PtO in P6$_{3}$mc | r²SCAN | mean density of states in a window of roughly ±0.2 eV centred on E$_{F}$: 0.642 states/eV per atom | average v$_{F}$: 4.204 10⁵ m/s | energy difference ΔE with respect to the P42/m phase: 476.9 meV/atom
stishovite (SiO2) in P42/mnm | GGA-PBEsol | calculated bandgap energy: 5.17 eV; vs measured: optical gap = 8.75 eV (single crystal, 290 K, optical absorption threshold)
Cu$_{3}$Mo$_{13}$ in Amm2 | GGA-PBEsol | calculated bandgap energy: 0.00 eV
WAs$_{2}$ in Cmc2$_{1}$, -1.5% [001] uniaxial strain | HSE | mean density of states in a window of roughly ±0.2 eV centred on E$_{F}$: 0.121 states/eV per atom
C7H8S in P21 | r2SCAN+rVV10 | volume per atom: 10.2 A^3/atom
SrYAgSe3 in Cmcm | r²SCAN | maximum distance from Y to its first-shell neighbors: 2.945 angstrom
Zr4Nb5 in P-3m1 | GGA-PBEsol | lowest zone-center optical phonon frequency (negative if imaginary): 55.94 cm⁻¹
Y5Cu4Al in P4/mmm, on the lattice of Sc5Cu4Al | GGA-PBEsol | B$_{0}$: 152 GPa
Rb$_{2}$TeO$_{2}$F$_{4}$ in I4/m, uniaxially strained by -2.25% along [100], zero transverse strain | GW (G0W0@r2SCAN) | E$_{onset}$ (α = 10 μm⁻¹): 8.439 eV | reflectance (589 nm): 3.246 % | index of refraction at 589 nm: 1.440 | optical extinction coefficient at a wavelength of 589 nm: 0.000 | index of refraction at 193 nm: 1.520 | optical extinction coefficient at a wavelength of 193 nm: 0.000
ordered Mg$_{0.5}$Zn$_{0.5}$Sc$_{2}$Se$_{4}$ in F$\bar{4}$3m, +1% biaxial strain parallel to (001), zero out-of-plane strain | GGA-PBEsol | calculated bandgap energy: 0.44 eV
ZrIrSi in Pnma | MS1 | mean density of states in a window of roughly ±0.4 eV centred on E$_{F}$: 0.507 states/eV per atom
Li$_{3}$N in P6/mmm, +2% biaxial strain parallel to (0001), zero out-of-plane strain | r2SCAN+D4 | low-frequency dielectric constant: 10.4; vs measured: unstrained Li3N (P6/mmm): static permittivity = 10.5 (in the basal plane, infrared reflectivity)